DFT results

We ran r2SCAN+rVV10 on orthorhombic Bi₆Ca₄O₁₃ in Amm2 and found that its net magnetic moment μ is 0.0 μB per atom.
We ran DFT-r2SCAN on tetragonal Pd₃Mn₂ (105) in I4/mmm and found that its surface energy σ is 1.6 J m-2.
When tetragonal ordered In₀.₇₅Ga₀.₂₅P in I-42m is calculated with DFT-r2SCAN, the B_0 is 73 GPa.
When LiZn2GaSe4 in I-42m is calculated with DFT-r2SCAN, the E_f is -1.0 eV per atom.
In the lab, GaBiTeO6 (P312) shows a band gap of 3.49 eV (298 K, UV-vis diffuse reflectance). When trigonal GaBiTeO₆ in P312 is calculated with PBE0, the theoretical min. direct gap is 4.54 eV, the theoretical band-gap energy (incl. SOC) is 3.72 eV, the calculated density is 7.24 g/cm³ and the energy above the lowest-energy combination of other phases is -32 meV atom⁻¹.
When Ti4C3S in P63/mmc is calculated with r2SCAN+rVV10, the elastic shear modulus is 170 GPa and the Young's modulus of elasticity is 406 GPa.
We ran DFT-r2SCAN on GaNbO4 in C2/m and found that its κ_L along the highest-κ direction at room temperature (r2SCAN, BTE) is 11.15 W/(m·K).
When orthorhombic Ir₂YP in Pnma is calculated with DFT-r2SCAN, the calculated density is 12.81 g/cm³, the energy above the lowest-energy combination of other phases is 178 meV atom⁻¹, the E_coh is 6.35 eV per atom and the DOS(E_F) is 0.71 per eV per atom.
We ran DFT-r2SCAN on hexagonal AgMgCe in P-62m and found that its average volume per atom is 26 Å^3/atom.
When orthorhombic AlY₃S₆ in Pnnm is calculated with DFT-r2SCAN, the B_0 is 90 GPa.
When rhombohedral bismuth scandate (BiScO₃) in R3c is calculated with DFT-r2SCAN, the E_f is -2.5 eV per atom.
When trigonal MnBaTeO₆ in P312 is calculated with Boltzmann equation in r2SCAN, the wave-like tunneling fraction of the lattice thermal conductivity at room temperature from the Boltzmann transport equation with r2SCAN is 1.82 % and the mean relative phonon linewidth at room temperature (r2SCAN) is 0.9 %.
We ran r2SCAN, with independent particles on Co3B in Pnma and found that its imaginary part of the film's refractive index at 193 nm is 1.83 and its film RI at 193 nm is 1.59.
When In2Ti2O7 in C2/m (temperature: 300) is calculated with Boltzmann equation in the hybrid HSE06, the mean phonon thermal conductivity at room temperature from Boltzmann transport with the HSE06 hybrid functional is 6.51 W/(m·K), the smallest principal value of the HSE06 BTE lattice thermal conductivity tensor at room temperature is 6.41 W/(m·K), the κ_ph anisotropy ratio (max/min, 300 K, HSE06-BTE) is 1.05, the average fractional linewidth Γ/ω at room temperature from the HSE06 phonon BTE is 3.07 % and the wave-like tunneling fraction of κ_L at room temperature from the Boltzmann transport equation with HSE06 is 6.16 %.
We ran DFT-PBEsol on tetragonal ZnScY in P4/nmm and found that its average volume per atom is 22 Å^3/atom.
We ran r2SCAN+U on tetragonal MnTlCsCl₄ (001) in P4/nmm and found that its surface energy σ is 0.1 J m-2.
We ran linear response in r2SCAN on rhombohedral NiY₄S₃ in R-3m (spin-orbit: if heavy) and found that its electron-phonon mass enhancement parameter λ at the r2SCAN level, after any spin-orbit coupling correction is 0.75.
We ran DFT-r2SCAN on SrLa4Ni6In11 in Cmmm and found that its average volume per atom is 22 Å^3/atom.
When monoclinic InTeS in P2₁ is calculated with DFT-HSE06, the theoretical band gap is 1.3 eV.
When tetragonal Zn₂Mg₄Ca in P4₂/mnm is calculated with DFT-r2SCAN, the net magnetic moment μ is 0.0 μB per atom.
When tetragonal PdRb₃O₂ in P4₁2₁2 is calculated with DFT-r2SCAN, the average volume per atom is 25 Å^3/atom.
When rhombohedral Pt₂RbTe₃ in R-3m is calculated with r2SCAN+rVV10, the E_f is -0.7 eV per atom.
When rhombohedral Hf₄N₃ in R-3m is calculated with DFT-r2SCAN, the elastic shear modulus is 151 GPa and the Young's modulus of elasticity is 374 GPa.
We ran r2SCAN+U on tetragonal V₃O₁₀As in P-4m2 and found that its B_0 is 54 GPa.